Relaxed structures from a DFT study of Ir on Al's site in AlF3 (R-3c)

They can include metastable forms and reference structures, such as a clean host or a free molecule. Learned potentials proposed many of the starting structures, and made any amorphous part.

A periodic cell (Al15F48Ir), relaxed in r2SCAN with forces of up to 0.32 eV/Å left:
64
Lattice="-4.884 -8.4593 0 -9.768 0 0 -4.884 -2.8198 -8.323" pbc="T T T"
F -14.256 -9.888 -7.279
F -11.166 -8.16 -7.328
F -16.08 -8.1 -7.279
F -13.622 -7.415 -7.279
F -8.751 -7.335 -7.257
F -11.738 -5.69 -7.251
F -6.896 -5.604 -7.328
F -8.817 -3.921 -7.254
F -11.239 -3.182 -7.32
F -9.115 -9.781 -7.198
F -13.672 -4.15 -7.198
F -6.518 -3.018 -7.202
Al -14.653 -8.468 -6.249
Al -9.76 -8.428 -6.222
Al -12.18 -4.266 -6.221
Al -7.365 -4.251 -6.223
F -10.781 -9.553 -5.241
F -15.682 -9.518 -5.215
F -13.229 -8.832 -5.213
F -15.051 -7.053 -5.213
F -10.244 -7.037 -5.206
F -8.327 -5.367 -5.208
F -5.877 -4.574 -5.245
F -10.734 -4.542 -5.205
F -12.645 -2.815 -5.244
F -8.353 -8.743 -5.127
F -13.159 -5.33 -5.132
F -7.794 -2.874 -5.128
Al -14.652 -5.648 -4.17
Al -9.768 -5.648 -4.169
Al -12.211 -1.419 -4.169
Al -7.326 -1.418 -4.17
F -11.742 -8.421 -3.211
F -6.377 -5.967 -3.206
F -11.184 -2.553 -3.211
F -6.892 -8.481 -3.093
F -8.802 -6.755 -3.134
F -13.66 -6.721 -3.093
F -11.209 -5.928 -3.13
F -9.293 -4.259 -3.131
F -4.487 -4.244 -3.125
F -6.308 -2.464 -3.125
F -3.856 -1.779 -3.122
F -8.756 -1.743 -3.099
Al -12.171 -7.044 -2.116
Al -7.357 -7.031 -2.117
Al -9.777 -2.867 -2.116
Al -4.885 -2.829 -2.089
F -13.021 -8.276 -1.138
F -10.719 -7.375 -1.085
F -5.864 -7.149 -1.138
F -7.798 -5.606 -1.087
F -10.786 -3.961 -1.083
F -5.915 -3.883 -1.059
F -3.457 -3.197 -1.06
F -10.424 -1.514 -1.141
F -5.281 -1.408 -1.059
F -8.297 -8.115 -1.016
F -12.641 -5.692 -1.01
F -8.371 -3.136 -1.01
Al -12.21 -4.238 -0.008
Al -7.327 -4.238 -0.007
Ir -9.763 -0.013 -0.004
Al -4.885 -0.009 -0.007

A periodic cell (Al15F48Ir, charge +2, atomic moments summing to 1.9 μB), relaxed in r2SCAN with forces of up to 0.56 eV/Å left:
64
Lattice="-4.884 -8.4593 0 -9.768 0 0 -4.884 -2.8198 -8.323" pbc="T T T"
F -14.282 -9.885 -7.276
F -11.127 -8.175 -7.349
F -16.069 -8.066 -7.277
F -13.6 -7.423 -7.276
F -6.895 -5.561 -7.342
F -11.27 -3.19 -7.337
F -9.118 -9.884 -7.234
F -8.75 -7.385 -7.245
F -11.779 -5.657 -7.238
F -13.753 -4.049 -7.215
F -8.779 -3.891 -7.238
F -6.462 -2.953 -7.227
Al -14.649 -8.458 -6.239
Al -9.796 -8.347 -6.158
Al -12.091 -4.265 -6.159
Al -7.405 -4.305 -6.166
F -10.774 -9.543 -5.255
F -5.882 -4.566 -5.257
F -12.637 -2.811 -5.26
F -15.695 -9.499 -5.206
F -13.226 -8.84 -5.203
F -8.375 -8.76 -5.154
F -15.032 -7.035 -5.204
F -10.326 -6.987 -5.194
F -8.316 -5.446 -5.192
F -13.162 -5.285 -5.156
F -10.653 -4.476 -5.186
F -7.766 -2.878 -5.146
Al -14.65 -5.639 -4.163
Al -9.766 -5.64 -4.162
Al -12.207 -1.41 -4.162
Al -7.324 -1.41 -4.163
F -11.766 -8.402 -3.179
F -6.37 -5.994 -3.169
F -11.156 -2.52 -3.172
F -6.894 -8.468 -3.065
F -8.879 -6.803 -3.138
F -13.65 -6.713 -3.068
F -11.216 -5.834 -3.132
F -9.205 -4.292 -3.13
F -4.5 -4.244 -3.122
F -6.305 -2.439 -3.122
F -3.836 -1.779 -3.12
F -8.756 -1.736 -3.07
Al -12.127 -6.975 -2.159
Al -7.441 -7.015 -2.166
Al -9.736 -2.931 -2.166
Al -4.882 -2.82 -2.086
F -13.071 -8.325 -1.097
F -10.753 -7.389 -1.087
F -5.777 -7.228 -1.112
F -7.752 -5.622 -1.088
F -10.781 -3.894 -1.08
F -10.411 -1.395 -1.091
F -8.261 -8.089 -0.989
F -12.636 -5.719 -0.983
F -5.932 -3.856 -1.05
F -3.462 -3.213 -1.049
F -8.403 -3.103 -0.978
F -5.25 -1.394 -1.049
Al -12.207 -4.229 -0.002
Al -7.324 -4.23 -0.002
Al -4.881 0 -0.001
Ir -0.005 -0.004 -0.005

A periodic cell (Al15F48Ir, charge +4), relaxed in r2SCAN with forces of up to 0.11 eV/Å left:
64
Lattice="-4.884 -8.4593 0 -9.768 0 0 -4.884 -2.8198 -8.323" pbc="T T T"
Ir -9.769 -11.272 -8.309
Al -12.209 -7.05 -8.31
Al -7.325 -7.049 -8.31
Al -9.766 -2.82 -8.311
F -11.106 -8.181 -7.362
F -6.886 -5.533 -7.356
F -11.296 -3.196 -7.351
F -14.297 -9.882 -7.264
F -16.051 -8.048 -7.272
F -9.097 -9.898 -7.224
F -13.583 -7.443 -7.249
F -8.726 -7.385 -7.204
F -11.79 -5.658 -7.221
F -13.788 -4.072 -7.225
F -8.769 -3.872 -7.217
F -6.4 -2.929 -7.215
Al -14.651 -8.459 -6.219
Al -9.807 -8.314 -6.126
Al -12.066 -4.267 -6.129
Al -7.428 -4.335 -6.128
F -10.796 -9.546 -5.275
F -5.875 -4.564 -5.262
F -12.651 -2.807 -5.259
F -15.714 -9.491 -5.206
F -13.244 -8.857 -5.18
F -15.023 -7.035 -5.191
F -10.382 -6.968 -5.18
F -8.313 -5.504 -5.183
F -10.616 -4.446 -5.177
F -8.402 -8.762 -5.116
F -13.158 -5.274 -5.133
F -7.759 -2.888 -5.129
Al -9.768 -5.64 -4.149
Al -4.883 -5.641 -4.15
Al -7.325 -1.411 -4.149
Al -2.441 -1.409 -4.149
F -11.776 -8.393 -3.169
F -6.378 -6.005 -3.167
F -11.13 -2.515 -3.181
F -8.918 -6.835 -3.123
F -11.222 -5.776 -3.114
F -9.154 -4.311 -3.119
F -4.512 -4.246 -3.108
F -6.29 -2.424 -3.118
F -3.818 -1.791 -3.092
F -6.881 -8.471 -3.039
F -13.661 -6.717 -3.035
F -8.738 -1.734 -3.021
Al -7.47 -7.012 -2.17
Al -12.106 -6.946 -2.169
Al -9.726 -2.965 -2.171
Al -4.883 -2.822 -2.079
F -13.132 -8.336 -1.079
F -10.763 -7.407 -1.081
F -5.749 -7.199 -1.076
F -7.746 -5.622 -1.077
F -10.809 -3.891 -1.093
F -10.436 -1.37 -1.073
F -5.952 -3.838 -1.049
F -3.483 -3.232 -1.026
F -5.235 -1.399 -1.035
F -8.236 -8.084 -0.947
F -12.646 -5.745 -0.942
F -8.431 -3.099 -0.933

A periodic cell (Al15F48Ir, charge +4, atomic moments summing to 3.9 μB), relaxed in r2SCAN with forces of up to 0.40 eV/Å left:
64
Lattice="-4.884 -8.4593 0 -9.768 0 0 -4.884 -2.8198 -8.323" pbc="T T T"
Al -12.209 -7.049 -8.31
Al -7.325 -7.049 -8.311
Al -9.767 -2.819 -8.31
Ir -4.884 -2.821 -8.315
F -11.094 -8.171 -7.362
F -6.902 -5.533 -7.352
F -14.301 -9.882 -7.263
F -16.047 -8.041 -7.274
F -11.294 -3.208 -7.348
F -9.098 -9.922 -7.239
F -13.575 -7.444 -7.244
F -8.725 -7.397 -7.203
F -11.793 -5.654 -7.219
F -13.809 -4.085 -7.244
F -8.768 -3.871 -7.21
F -6.404 -2.924 -7.249
Al -14.651 -8.458 -6.224
Al -9.815 -8.299 -6.117
Al -12.047 -4.27 -6.115
Al -7.442 -4.35 -6.116
F -10.803 -9.536 -5.282
F -5.88 -4.574 -5.27
F -12.64 -2.808 -5.261
F -15.719 -9.483 -5.207
F -13.252 -8.865 -5.176
F -15.016 -7.037 -5.187
F -10.39 -6.961 -5.176
F -8.314 -5.516 -5.176
F -10.601 -4.439 -5.171
F -8.414 -8.77 -5.122
F -13.158 -5.268 -5.139
F -7.746 -2.892 -5.131
Al -9.767 -5.639 -4.148
Al -4.883 -5.639 -4.149
Al -7.325 -1.41 -4.149
Al -2.441 -1.409 -4.149
F -11.789 -8.387 -3.167
F -6.375 -6.01 -3.159
F -11.12 -2.508 -3.177
F -8.932 -6.839 -3.125
F -11.221 -5.764 -3.121
F -9.145 -4.317 -3.12
F -4.518 -4.24 -3.112
F -6.282 -2.414 -3.123
F -3.815 -1.795 -3.092
F -6.895 -8.47 -3.036
F -13.655 -6.704 -3.028
F -8.73 -1.743 -3.016
Al -7.486 -7.008 -2.182
Al -12.094 -6.93 -2.18
Al -9.72 -2.978 -2.18
Al -4.883 -2.819 -2.074
F -10.767 -7.409 -1.088
F -5.725 -7.192 -1.052
F -7.741 -5.624 -1.079
F -10.81 -3.881 -1.095
F -5.959 -3.834 -1.054
F -10.437 -1.357 -1.059
F -13.13 -8.354 -1.048
F -3.487 -3.238 -1.025
F -5.233 -1.395 -1.035
F -8.239 -8.071 -0.949
F -12.634 -5.745 -0.945
F -8.439 -3.108 -0.935

A periodic cell (Al15F48Ir, charge -2), relaxed in r2SCAN with forces of up to 0.41 eV/Å left:
64
Lattice="-4.884 -8.4593 0 -9.768 0 0 -4.884 -2.8198 -8.323" pbc="T T T"
Al -12.168 -7.1 -8.295
Al -9.811 -2.83 -8.321
Ir -9.872 -11.035 -8.15
F -11.105 -8.193 -7.392
F -14.284 -9.895 -7.261
F -15.915 -7.922 -7.34
F -8.748 -7.438 -7.316
F -11.791 -5.66 -7.273
F -6.955 -5.583 -7.333
F -8.889 -3.949 -7.253
F -11.23 -3.231 -7.312
F -13.542 -7.437 -7.207
F -6.697 -2.967 -7.167
F -17.538 -9.637 -7.066
F -13.72 -3.995 -7.103
Al -9.413 -9.088 -6.688
Al -14.646 -8.457 -6.239
Al -12.228 -4.244 -6.219
Al -7.42 -4.245 -6.22
F -10.789 -9.655 -5.297
F -5.907 -4.572 -5.254
F -15.708 -9.453 -5.209
F -13.248 -8.849 -5.192
F -15.061 -7.045 -5.195
F -10.359 -6.984 -5.189
F -8.356 -5.371 -5.211
F -10.784 -4.501 -5.195
F -13.19 -5.344 -5.129
F -12.678 -2.858 -5.144
F -7.855 -2.91 -5.081
F -8.516 -8.809 -5.028
Al -12.166 -9.881 -4.205
Al -7.359 -9.856 -4.179
Al -9.845 -5.701 -4.213
Al -4.912 -5.637 -4.168
F -11.161 -2.521 -3.279
F -11.772 -8.442 -3.174
F -6.425 -5.927 -3.228
F -9.341 -4.282 -3.156
F -6.93 -8.446 -3.107
F -13.699 -6.721 -3.106
F -8.837 -6.744 -3.117
F -11.255 -5.926 -3.09
F -4.492 -4.243 -3.121
F -6.28 -2.478 -3.141
F -8.694 -1.779 -3.105
F -3.832 -1.789 -3.051
Al -12.22 -7.047 -2.09
Al -7.402 -7.012 -2.114
Al -9.777 -2.862 -2.124
Al -4.891 -2.825 -2.076
F -5.939 -7.056 -1.169
F -10.844 -3.977 -1.158
F -10.378 -1.585 -1.185
F -13.107 -8.138 -1.062
F -10.745 -7.37 -1.068
F -12.667 -5.622 -1.085
F -7.87 -5.606 -1.076
F -5.922 -3.887 -1.08
F -5.332 -1.403 -1.068
F -8.348 -8.117 -1.016
F -8.367 -3.214 -1.007
F -3.495 -3.17 -1.025
Al -12.218 -4.237 -0.017

A periodic cell (Al15F48Ir, charge -4), relaxed in r2SCAN with forces of up to 0.31 eV/Å left:
64
Lattice="-4.884 -8.4593 0 -9.768 0 0 -4.884 -2.8198 -8.323" pbc="T T T"
Al -12.185 -7.091 -8.3
Al -7.33 -7.059 -8.319
Ir -5.299 -3.023 -8.318
F -14.475 -9.796 -7.363
F -6.915 -5.641 -7.412
F -13.633 -7.42 -7.265
F -8.773 -7.443 -7.302
F -8.701 -3.82 -7.316
F -11.128 -3.252 -7.3
F -9.36 -9.931 -7.157
F -16.14 -8.1 -7.224
F -11.182 -8.106 -7.246
F -11.685 -5.76 -7.19
F -13.482 -4.211 -7.234
F -12.256 -10.258 -6.78
Al -6.969 -3.535 -6.745
Al -14.679 -8.454 -6.246
Al -9.769 -8.517 -6.229
Al -12.151 -4.294 -6.196
F -5.81 -4.492 -5.359
F -15.067 -7.028 -5.287
F -8.383 -5.499 -5.264
F -15.663 -9.54 -5.213
F -8.303 -8.788 -5.166
F -10.304 -7.13 -5.246
F -10.743 -4.603 -5.163
F -12.596 -2.795 -5.244
F -10.694 -9.573 -5.07
F -13.321 -8.827 -5.136
F -13.175 -5.299 -5.077
F -7.7 -3.043 -4.936
Al -9.666 -5.791 -4.181
Al -5.007 -5.614 -4.209
Al -7.353 -1.476 -4.202
Al -12.169 -1.4 -4.122
F -11.81 -8.452 -3.257
F -6.414 -6.075 -3.29
F -11.179 -2.681 -3.279
F -13.665 -6.708 -3.215
F -11.248 -5.97 -3.165
F -8.939 -6.92 -3.144
F -9.271 -4.348 -3.118
F -4.566 -4.212 -3.143
F -8.778 -1.812 -3.084
F -3.837 -1.804 -3.129
F -6.758 -8.59 -3.032
F -6.321 -2.405 -3.032
Al -12.244 -7.069 -2.144
Al -9.782 -2.988 -2.136
Al -4.887 -2.823 -2.087
Al -6.617 -7.217 -1.367
F -13.079 -8.215 -1.192
F -5.3 -6.072 -1.206
F -10.541 -1.769 -1.191
F -10.761 -7.433 -1.131
F -10.76 -4.12 -1.103
F -3.454 -3.243 -1.114
F -5.21 -1.399 -1.062
F -8.324 -8.051 -1.046
F -12.568 -5.68 -1.024
F -7.694 -5.698 -0.96
F -5.949 -3.734 -1.004
F -8.376 -3.233 -1.009
Al -9.73 -8.426 -0.055

A periodic cell (Al15F48Ir, charge -3, atomic moments summing to 1 μB), relaxed in r2SCAN with forces of up to 0.25 eV/Å left:
64
Lattice="-4.884 -8.4593 0 -9.768 0 0 -4.884 -2.8198 -8.323" pbc="T T T"
Al -12.159 -7.067 -8.315
Ir -6.04 -3.031 -7.932
F -14.367 -9.929 -7.26
F -16.07 -8.232 -7.296
F -11.051 -7.937 -7.262
F -13.598 -7.453 -7.287
F -8.717 -7.313 -7.266
F -11.755 -5.642 -7.303
F -8.922 -3.988 -7.258
F -11.248 -3.171 -7.315
F -12.003 -10.029 -7.233
F -8.982 -9.732 -7.165
F -6.842 -5.878 -7.186
F -13.687 -4.067 -7.182
Al -7.222 -4.248 -6.387
Al -14.631 -8.508 -6.256
Al -9.666 -8.497 -6.256
Al -12.271 -4.221 -6.28
F -15.63 -9.533 -5.155
F -10.676 -9.527 -5.153
F -13.214 -8.844 -5.208
F -15.026 -7.089 -5.247
F -10.136 -7.07 -5.191
F -8.319 -5.293 -5.237
F -10.792 -4.586 -5.217
F -5.832 -4.599 -5.183
F -12.594 -2.812 -5.16
F -8.265 -8.699 -5.051
F -13.144 -5.353 -5.134
F -7.731 -2.903 -5.128
Al -14.636 -5.669 -4.183
Al -9.741 -5.649 -4.194
Al -7.276 -1.46 -4.213
Al -12.172 -1.408 -4.127
F -6.405 -5.96 -3.317
F -11.719 -8.471 -3.238
F -13.629 -6.742 -3.175
F -6.849 -8.495 -3.05
F -8.72 -6.696 -3.136
F -11.177 -6.023 -3.13
F -4.432 -4.269 -3.101
F -9.337 -4.246 -3.136
F -11.166 -2.523 -3.128
F -6.257 -2.503 -3.128
F -8.711 -1.797 -3.137
F -3.831 -1.782 -3.096
Al -12.236 -7.149 -2.074
Al -7.252 -7.014 -2.069
Al -4.843 -2.853 -2.079
Al -9.725 -2.846 -2.057
F -5.733 -6.958 -1.297
F -13.071 -8.281 -1.166
F -8.418 -8.063 -1.116
F -10.737 -7.393 -1.073
F -12.628 -5.665 -1.081
F -7.782 -5.588 -1.074
F -10.736 -4.02 -1.061
F -5.86 -3.905 -1.069
F -8.27 -3.21 -1.064
F -5.297 -1.438 -1.079
F -3.404 -3.192 -1.049
F -10.177 -1.604 -0.999
Al -12.181 -4.314 -0.006
Al -4.899 -0.037 -0.007

A periodic cell (Al15F48Ir, charge -1, atomic moments summing to 1 μB), relaxed in r2SCAN:
64
Lattice="-4.884 -8.4593 0 -9.768 0 0 -4.884 -2.8198 -8.323" pbc="T T T"
F -14.245 -9.887 -7.273
F -16.08 -8.096 -7.266
F -11.136 -8.137 -7.326
F -13.61 -7.418 -7.268
F -11.721 -5.692 -7.252
F -6.863 -5.604 -7.328
F -8.831 -3.934 -7.254
F -11.226 -3.178 -7.318
F -8.74 -7.202 -7.221
F -13.66 -4.198 -7.186
F -6.559 -3.004 -7.185
F -8.879 -9.6 -7.103
Al -14.652 -8.465 -6.251
Al -9.704 -8.405 -6.215
Al -12.198 -4.254 -6.231
Al -7.348 -4.24 -6.24
F -12.668 -2.792 -5.266
F -15.687 -9.501 -5.224
F -10.773 -9.536 -5.242
F -13.234 -8.835 -5.21
F -15.037 -7.046 -5.218
F -10.247 -7.025 -5.197
F -8.321 -5.352 -5.212
F -5.865 -4.569 -5.241
F -10.741 -4.547 -5.213
F -13.137 -5.326 -5.096
F -7.796 -2.879 -5.106
F -8.35 -8.654 -4.996
Al -14.647 -5.645 -4.168
Al -9.763 -5.645 -4.168
Al -12.205 -1.416 -4.167
Al -7.321 -1.416 -4.167
F -11.177 -2.636 -3.338
F -11.731 -8.411 -3.228
F -6.389 -5.966 -3.24
F -6.858 -8.499 -3.068
F -13.661 -6.721 -3.094
F -8.785 -6.743 -3.122
F -11.205 -5.938 -3.123
F -9.279 -4.265 -3.138
F -4.49 -4.244 -3.117
F -6.293 -2.456 -3.124
F -8.754 -1.754 -3.092
F -3.84 -1.79 -3.11
Al -12.179 -7.049 -2.095
Al -7.329 -7.037 -2.104
Al -9.822 -2.886 -2.119
Al -4.875 -2.826 -2.084
F -10.645 -1.692 -1.228
F -12.97 -8.284 -1.149
F -10.696 -7.357 -1.081
F -5.866 -7.091 -1.149
F -7.806 -5.598 -1.084
F -10.786 -4.089 -1.114
F -5.916 -3.873 -1.066
F -3.446 -3.194 -1.069
F -5.282 -1.404 -1.062
F -8.301 -8.113 -1.017
F -12.664 -5.686 -1.007
F -8.389 -3.153 -1.009
Al -12.205 -4.235 -0.006
Al -7.321 -4.236 -0.006
Ir -9.764 -0.006 -0.005
Al -4.88 -0.006 -0.006

A periodic cell (Al15F48Ir, charge +1, atomic moments summing to 1 μB), relaxed in r2SCAN with forces of up to 0.32 eV/Å left:
64
Lattice="-4.884 -8.4593 0 -9.768 0 0 -4.884 -2.8198 -8.323" pbc="T T T"
F -14.263 -9.887 -7.28
F -11.147 -8.164 -7.334
F -16.071 -8.086 -7.28
F -13.61 -7.42 -7.281
F -8.746 -7.363 -7.257
F -11.762 -5.672 -7.25
F -6.892 -5.584 -7.336
F -11.249 -3.188 -7.33
F -9.117 -9.829 -7.203
F -13.71 -4.113 -7.204
F -8.789 -3.904 -7.25
F -6.466 -3 -7.21
Al -14.647 -8.465 -6.245
Al -9.77 -8.396 -6.198
Al -12.141 -4.265 -6.196
Al -7.38 -4.278 -6.197
F -5.877 -4.572 -5.25
F -15.683 -9.513 -5.213
F -10.772 -9.547 -5.243
F -13.222 -8.835 -5.21
F -15.04 -7.046 -5.209
F -10.269 -7.02 -5.202
F -8.318 -5.4 -5.201
F -10.7 -4.52 -5.201
F -12.636 -2.817 -5.248
F -8.356 -8.754 -5.145
F -13.162 -5.312 -5.149
F -7.772 -2.873 -5.145
Al -14.648 -5.645 -4.167
Al -9.763 -5.645 -4.168
Al -12.205 -1.416 -4.167
Al -7.32 -1.415 -4.168
F -11.754 -8.418 -3.188
F -6.366 -5.979 -3.185
F -11.17 -2.537 -3.19
F -6.891 -8.475 -3.086
F -8.829 -6.772 -3.134
F -13.649 -6.718 -3.085
F -11.208 -5.891 -3.134
F -9.258 -4.271 -3.133
F -4.486 -4.245 -3.125
F -6.304 -2.456 -3.124
F -3.843 -1.778 -3.121
F -8.753 -1.744 -3.092
Al -12.147 -7.012 -2.138
Al -7.387 -7.026 -2.14
Al -9.756 -2.894 -2.138
Al -4.879 -2.827 -2.089
F -13.06 -8.293 -1.124
F -10.738 -7.388 -1.085
F -5.819 -7.178 -1.132
F -7.766 -5.618 -1.086
F -10.78 -3.928 -1.079
F -5.918 -3.87 -1.054
F -3.455 -3.204 -1.055
F -10.405 -1.459 -1.131
F -5.262 -1.404 -1.054
F -8.277 -8.103 -1.005
F -12.634 -5.706 -1
F -8.38 -3.126 -1.001
Al -12.205 -4.235 -0.006
Al -7.322 -4.236 -0.006
Ir -9.765 -0.002 -0.003
Al -4.879 -0.006 -0.005

A periodic cell (Al15F48Ir, charge +3, atomic moments summing to 2.9 μB), relaxed in r2SCAN with forces of up to 0.29 eV/Å left:
64
Lattice="-4.884 -8.4593 0 -9.768 0 0 -4.884 -2.8198 -8.323" pbc="T T T"
Ir -9.766 -11.277 -8.32
F -11.112 -8.181 -7.358
F -6.891 -5.537 -7.355
F -11.293 -3.202 -7.356
F -14.295 -9.89 -7.276
F -16.062 -8.051 -7.28
F -13.586 -7.436 -7.272
F -13.801 -4.09 -7.255
F -6.409 -2.928 -7.257
F -9.095 -9.911 -7.247
F -8.746 -7.389 -7.235
F -11.788 -5.652 -7.233
F -8.765 -3.882 -7.232
Al -14.65 -8.459 -6.237
Al -9.808 -8.308 -6.136
Al -12.056 -4.27 -6.136
Al -7.435 -4.341 -6.135
F -10.78 -9.542 -5.279
F -5.882 -4.561 -5.275
F -12.642 -2.814 -5.275
F -15.706 -9.492 -5.208
F -13.234 -8.854 -5.197
F -15.019 -7.031 -5.203
F -10.376 -6.966 -5.189
F -8.312 -5.502 -5.187
F -13.158 -5.274 -5.158
F -10.611 -4.448 -5.187
F -7.755 -2.886 -5.154
F -8.393 -8.76 -5.149
Al -14.65 -5.639 -4.163
Al -9.766 -5.64 -4.163
Al -12.208 -1.41 -4.163
Al -7.324 -1.41 -4.163
F -11.777 -8.394 -3.171
F -6.373 -6.005 -3.168
F -11.139 -2.52 -3.176
F -6.889 -8.466 -3.05
F -8.921 -6.832 -3.139
F -13.65 -6.717 -3.051
F -11.219 -5.778 -3.139
F -9.156 -4.314 -3.137
F -4.513 -4.248 -3.123
F -6.298 -2.425 -3.129
F -3.825 -1.787 -3.118
F -8.752 -1.737 -3.046
Al -7.475 -7.009 -2.19
Al -12.096 -6.938 -2.19
Al -9.724 -2.972 -2.19
Al -4.882 -2.82 -2.089
F -13.123 -8.351 -1.068
F -10.767 -7.398 -1.094
F -5.731 -7.19 -1.071
F -7.744 -5.627 -1.093
F -10.787 -3.889 -1.09
F -5.945 -3.843 -1.054
F -10.436 -1.367 -1.078
F -5.236 -1.389 -1.05
F -8.237 -8.078 -0.97
F -12.641 -5.743 -0.971
F -3.469 -3.228 -1.045
F -8.419 -3.097 -0.968
Al -12.208 -4.23 -0.001
Al -7.324 -4.23 -0.002
Al -4.881 0 -0.001

A periodic cell (Al15F48Ir, charge +3, net moment 3 μB), relaxed in HSE06 with forces of up to 0.49 eV/Å left:
64
Lattice="-4.884 -8.4593 0 -9.768 0 0 -4.884 -2.8198 -8.323" pbc="T T T"
F -11.097 -8.173 -7.361
F -6.907 -5.526 -7.36
F -11.294 -3.222 -7.361
F -9.061 -9.965 -7.276
F -14.322 -9.892 -7.277
F -16.054 -8.029 -7.279
F -13.575 -7.46 -7.279
F -13.863 -4.092 -7.275
F -6.376 -2.868 -7.276
F -8.737 -7.407 -7.223
F -11.81 -5.649 -7.222
F -8.751 -3.865 -7.223
Al -14.65 -8.459 -6.24
Al -9.818 -8.286 -6.12
Al -7.448 -4.362 -6.119
Al -12.03 -4.272 -6.119
F -10.787 -9.526 -5.284
F -5.889 -4.58 -5.283
F -12.62 -2.811 -5.285
F -15.718 -9.467 -5.201
F -13.242 -8.88 -5.201
F -14.988 -7.029 -5.203
F -10.394 -6.949 -5.186
F -8.317 -5.529 -5.184
F -10.585 -4.439 -5.185
F -8.412 -8.77 -5.148
F -13.152 -5.246 -5.147
F -7.732 -2.901 -5.149
Al -14.65 -5.64 -4.163
Al -9.766 -5.639 -4.162
Al -12.208 -1.41 -4.162
Al -7.324 -1.41 -4.162
F -11.799 -8.378 -3.177
F -6.38 -6.032 -3.179
F -11.12 -2.51 -3.178
F -8.947 -6.84 -3.139
F -11.215 -5.75 -3.14
F -9.138 -4.329 -3.138
F -4.543 -4.25 -3.122
F -6.289 -2.399 -3.124
F -3.814 -1.813 -3.125
F -6.912 -8.468 -3.041
F -13.642 -6.699 -3.042
F -8.744 -1.753 -3.042
Al -7.501 -7.008 -2.206
Al -12.084 -6.918 -2.205
Al -9.714 -2.992 -2.204
Al -4.882 -2.82 -2.085
F -10.78 -7.413 -1.102
F -5.668 -7.187 -1.051
F -7.721 -5.63 -1.103
F -10.795 -3.873 -1.102
F -10.47 -1.315 -1.051
F -13.155 -8.411 -1.049
F -8.237 -8.057 -0.964
F -12.624 -5.753 -0.965
F -5.957 -3.819 -1.046
F -3.478 -3.251 -1.047
F -8.434 -3.106 -0.964
F -5.21 -1.387 -1.048
Al -12.208 -4.23 -0.001
Al -7.324 -4.23 -0.001
Ir -9.766 -0.003 -0.008
Al -4.882 0 -0.001

A periodic cell (Al15F48Ir, charge +2, net moment 2 μB), relaxed in HSE06 with forces of up to 0.44 eV/Å left:
64
Lattice="-4.884 -8.4593 0 -9.768 0 0 -4.884 -2.8198 -8.323" pbc="T T T"
Ir -4.885 -2.819 -8.318
F -14.298 -9.886 -7.277
F -11.12 -8.161 -7.348
F -16.06 -8.052 -7.279
F -13.59 -7.442 -7.28
F -6.907 -5.559 -7.346
F -11.265 -3.205 -7.341
F -9.141 -9.907 -7.249
F -8.739 -7.398 -7.236
F -11.795 -5.658 -7.233
F -13.758 -4.039 -7.219
F -8.767 -3.875 -7.236
F -6.418 -2.964 -7.249
Al -14.649 -8.459 -6.241
Al -9.8 -8.339 -6.155
Al -12.093 -4.263 -6.16
Al -7.399 -4.303 -6.169
F -10.786 -9.529 -5.263
F -5.885 -4.58 -5.261
F -12.618 -2.809 -5.259
F -15.703 -9.481 -5.202
F -13.236 -8.859 -5.203
F -8.39 -8.773 -5.155
F -15.008 -7.035 -5.205
F -10.323 -6.983 -5.194
F -8.323 -5.434 -5.197
F -10.658 -4.484 -5.186
F -13.161 -5.269 -5.146
F -7.745 -2.879 -5.148
Al -14.65 -5.639 -4.163
Al -9.766 -5.64 -4.163
Al -12.208 -1.41 -4.163
Al -7.324 -1.41 -4.163
F -11.786 -8.4 -3.178
F -6.371 -6.01 -3.18
F -11.141 -2.506 -3.17
F -6.912 -8.47 -3.066
F -8.873 -6.795 -3.14
F -13.647 -6.699 -3.065
F -11.209 -5.846 -3.129
F -9.209 -4.298 -3.132
F -4.524 -4.244 -3.12
F -6.295 -2.42 -3.123
F -8.745 -1.75 -3.062
F -3.829 -1.798 -3.124
Al -12.133 -6.977 -2.156
Al -7.439 -7.016 -2.166
Al -9.731 -2.942 -2.172
Al -4.883 -2.819 -2.085
F -13.116 -8.314 -1.075
F -10.765 -7.405 -1.089
F -5.771 -7.237 -1.107
F -7.736 -5.621 -1.093
F -10.793 -3.881 -1.09
F -10.391 -1.371 -1.076
F -8.266 -8.074 -0.985
F -12.625 -5.721 -0.979
F -5.942 -3.837 -1.046
F -3.472 -3.228 -1.047
F -8.412 -3.117 -0.978
F -5.234 -1.393 -1.049
Al -12.208 -4.23 -0.001
Al -7.324 -4.23 -0.001
Al -4.881 0 -0.001
